Calculated properties

Mn3Co4 (space group R-3m), -1% biaxial strain in the (0001) plane
functional: DFT (LDA)
strain perpendicular to the (0001) plane: 0.474 %

tetragonal Sc2Pd3Al3 (space group #115)
functional: MACE-MPA-0 (machine-learned potential)
wavenumber of the lowest-lying optical phonon at the Brillouin zone centre (negative if imaginary): 62.99 cm⁻¹

rutile-type SiO2
functional: PBE0
theoretical direct band gap: 7.866 eV
expt.: optical gap = 8.75 eV (single crystal, 290 K, optical absorption threshold)

trigonal ordered W0.5Mo0.5N (space group #156), (11-20) plane strained biaxially by +1.5%
functional: SevenNet-0 (machine-learned potential)
energy difference ΔE with respect to the unstrained lattice: 7.174 meV per atom
mean in-plane stress (negative in compression): 6.490 GPa

tetrataenite (NiFe)
functional: DFT (LDA)
mean density of states in a window of roughly ±0.2 eV centred on EF: 0.791 states/eV per atom
average electron speed at the Fermi level: 3.633 10⁵ m/s
spin polarization around the Fermi energy: -4.29 %
maximum local spin moment: 2.288 μB
expt.: Fe0.5Ni0.5 (alloy, Fm-3m): ordered moment = 2.6 μB (for Fe, neutron diffraction and magnetometry)

Ta3Si5 (space group P4/mmm), at 10 GPa
functional: DFT-r2SCAN
V/N: 14 Å³/atom

hexagonal YFe2 (space group #194), (0001) plane strained biaxially by +2.25%
functional: DFT-PBEsol
V/N: 16 Å³/atom

Tl2VCS (space group P-6m2)
functional: DFT-PBE
net magnetization: 0.2 μB/atom

RhCo2Ni (space group P3m1)
functional: DFT-PBE
net magnetization: 1.2 μB/atom

GeP, 2D sheet
functional: DFT-r2SCAN
cell length a: 3.620 Å
b-axis length: 21.22 Å
mean NN distance: 2.338 Å
vertical distance between the top and bottom atoms: 4.891 Å
shortest center-to-vertex distance in the P coordination polyhedron: 2.332 Å
maximum first-shell P–neighbour separation r_max: 2.371 Å

trigonal ordered Sb0.5As1.5Ga (space group #156)
functional: PET-OMAD-S (machine-learned potential)
E_form: -0.1 eV per atom

monoclinic LiNbO3 (space group #12), uniaxial strain ∥ [010]: +1.6%, transverse dimensions constant
functional: DFT-PBEsol
hole effective mass mh* harmonically averaged over directions: 1.503 m₀
energy difference ΔE with respect to the unstrained lattice: 1.828 meV per atom
uniaxial stress (tension positive): 3.249 GPa

hexagonal BaAu5 (space group #191)
functional: DFT-PBEsol
E_form: -0.4 eV per atom

rhombohedral Bi2RuFeO6 (space group #146), (0001) plane strained biaxially by +1%
functional: DFT-PBEsol
V/N: 12 Å³/atom

fluorite-type BaCl2, under uniaxial strain of -0.75% in the [001] direction
functional: DFT-PBE
electron effective mass: 0.40 m₀

rhombohedral Ta5CN4 (space group #166), 4.5 GPa
functional: DFT-PBEsol
volume strain εV: -1.271 %